{"compound": "Fe₂MgO₄", "space_group": "No. 166", "method": "r²SCAN+U", "cell volume per atom [Å3/atom]": 11, "lab value": "Fe2MgO4 (P4122): volume 9.98 Å³/atom (diffraction)"}
{"compound": "Sn₃Mg₂O₈", "space_group": "No. 166", "method": "r2SCAN meta-GGA", "cell volume per atom [Å3/atom]": 12}
{"compound": "Sn₁₁RhInMg₅O₃₀", "space_group": "No. 8", "method": "HSE06 hybrid DFT", "cell volume per atom [Å3/atom]": 13}
{"compound": "MnTiTa13W13O77", "space_group": "R3", "method": "r²SCAN+rVV10", "cell volume per atom [Å3/atom]": 15}